Calculated properties

| Compound | Symmetry | System | Functional | Remark | Result | expt. |
|---|---|---|---|---|---|---|
| Bi₂RuTiO₆ | P4/mmm | - | r2SCAN | doubtful: it includes the strain energy of another functional's geometry | formation energy per atom -1.5 eV atom⁻¹ | - |
| BiPO₄ | I4₁/amd | - | PBEsol | - | volume 13 Å3/atom | BiPO4 (P21/m): volume = 13.44 Å³/atom (diffraction) |
| Zr₃Al₃C₅ | P6₃/mmc | under biaxial strain of -2.4% in the (11-20) plane | PBEsol | - | calculated energy gap 0.0 eV | unstrained Zr3Al3C5 (P63/mmc): band gap = 0 eV (metallic, no gap) |
| TaNbSe₅ | Cmcm | - | r2SCAN | - | volume 39 Å3/atom | - |
| BaHfGe₂Cl | Cc | uniaxially strained by -1.2% along [100] | PBEsol | - | volume 26 Å3/atom | - |
| Li2TaNbO6 | Pmm2 | +3.6% shear strain between [010] and [001] | HSE06@PBE | - | calculated energy gap 3.9 eV | - |
| FeNiB₂ | I-4m2 | under biaxial strain of +2.4% in the (100) plane | vdW-DF-C09 | - | density of states within about 0.2 eV of the Fermi energy 0.635 states/eV per atom; spin polarization near EF -31.78 %; maximum site-projected spin moment 1.311 Bohr magnetons | - |
| GaAlP2 | Pmc21 | - | r2SCAN | - | me* 0.31 m₀ | - |
| InGa2Sb3 | C222 | - | PBEsol | - | mass density 5.621 g/cm^3; mean NN distance 2.683 Å; lattice constant a 6.244 Å; lattice parameter b 18.72 Å; lattice parameter c 6.264 Å; mean distance d_avg of the 4 nearest atoms from the Sb site 2.708 Å | - |
| In₂AlGaSb₃As | Amm2 | - | PET-OMat-S+D3(BJ) (machine-learned potential) | without LO-TO splitting | highest Γ-point phonon frequency 300 1/cm | - |
| In₃GaP₄ | P-4m2 | under biaxial strain of +1.6% in the (001) plane | HSE06@PBE | - | calculated direct gap Eg,dir 1.133 eV | In0.75Ga0.25P (P63mc): band gap = 1.6 eV (nanostructure, 10 K, photoluminescence assigned to band-to-band emission) |
| HfZr₂MoO₈ | P-4m2 | - | SevenNet-0 (machine-learned potential) | - | volume 11 Å3/atom | - |
| Si₅Ge₇P₁₆ | P1 | - | PET-OMAD-S (machine-learned potential) | - | volume 20 Å3/atom | - |
| AgGaOS | R3m | - | MACE-MPA-0 (machine-learned potential) | without LO-TO splitting | highest Γ-point phonon frequency 363 1/cm | - |
| Fe2Co3Ni3 | P4mm | -1.5% biaxial strain in the (001) plane | PBEsol | - | lattice constant a 3.435 Å; lattice parameter c 7.087 Å; mass density 9.227 g/cm^3; mean NN distance 2.429 Å; smallest first-neighbour distance of nickel 2.429 Å; largest Ni–ligand distance in the first coordination shell 2.484 Å | - |
| Li₄CuCoO₄ | P2/m | under biaxial strain of -1% in the (001) plane | MACE-MPA-0 (machine-learned potential) | - | strain energy 1.345 meV/atom; ⟨σ∥⟩ (tension positive) -2.196 GPa | - |
| ZnHgSe₂ | P-4m2 | - | PET-OMAD-S (machine-learned potential) | - | bulk modulus K 56 GPa | - |
| InAl₂GaSe₆ | R3 | - | HSE06@PBE | - | calculated direct gap Eg,dir 1.292 eV | - |
| 1T-TaSe₂ | P-3m1 | - | LDA | - | volume 20 Å3/atom | TaSe2 (P63/mmc): volume = 21.75 Å³/atom (diffraction) |
| MgAl₂O₄ | Imma | - | rigid-ion Morse (force field) | - | polycrystalline shear modulus in the Voigt-Reuss-Hill approximation 107.9 GPa; isotropic Young's modulus in the Voigt–Reuss–Hill (VRH) scheme 278.8 GPa | MgAl2O4 (Fd-3m): Young's modulus = 238 GPa (ceramic); MgAl2O4 (cubic, Fd-3m): shear modulus = 107 GPa (293 K, polycrystal average from single-crystal data) |
| Pb₂YNbO₆ | Fm-3m | - | MACE-MPA-0 (machine-learned potential) | - | lowest optical phonon frequency at Γ (imaginary shown as negative) -190.4 1/cm | - |
| LuPO₄ | P6₂22 | at the lattice parameters of CePO₄ | PBEsol | - | me* 0.51 m₀ | - |
| Ag₄MgGe | P-6m2 | - | PW91 | - | formation energy per atom 0.0 eV atom⁻¹ | - |
| Mn₂Bi₃O₇ | Cmc2₁ | - | PBE+U | - | formation energy per atom -1.7 eV atom⁻¹ | - |
| BaFe₂HfO₆ | R32 | - | WC | not the ground state | net magnetization 0.8 μB/atom | - |
| SnSi₂O₆ | C2 | +2% strain along [100], no Poisson relaxation | PET-OMAD-S (machine-learned potential) | - | strain energy 0.860 meV/atom; stress along the uniaxial loading direction (positive for tension) 0.957 GPa | - |
| Zn₄InGaO₇ | P6₃/mmc | - | PBE | - | formation energy per atom -1.5 eV atom⁻¹ | - |
| fcc Ta | - | - | SCAN | doubtful: the cell is unstable against strain in DFT | elastic stiffness constant C11 90.57 GPa; elastic stiffness constant C12 253.9 GPa; elastic stiffness constant C44 30.20 GPa | - |
| Na₂MnSnTe₄ | Cm | under +3.6% shear between [010] and [100] | PBE | - | density of states within about 0.2 eV of the Fermi energy 0.440 states/eV per atom; spin polarization near EF 33.40 %; maximum site-projected spin moment 3.617 Bohr magnetons; strain energy 1.050 meV/atom; shear stress 0.308 GPa | - |
| YTaO₄ | P-4m2 | - | PBE | - | volume 12 Å3/atom | YTaO4 (P2/c): volume = 12.22 Å³/atom (diffraction) |
| cubic Cs₂AgSbCl₆ | - | - | PBEsol | - | volume 30 Å3/atom | volume = 30.32 Å³/atom (213 K, diffraction) |
| Ru | Fm-3m | - | PBE | - | density of states within about 0.2 eV of the Fermi energy 1.113 states/eV per atom; average band velocity magnitude at EF 6.649 10⁵ m/s; polycrystalline shear modulus in the Voigt-Reuss-Hill approximation 182.4 GPa; isotropic Young's modulus in the Voigt–Reuss–Hill (VRH) scheme 456.6 GPa; elastic stiffness constant C11 467.5 GPa; elastic stiffness constant C12 225.8 GPa | Ru (P63/mmc): Young's modulus = 410 GPa (polycrystal, as cast); Ru (hcp, P63/mmc): shear modulus = 173 GPa (298 K, annealed) |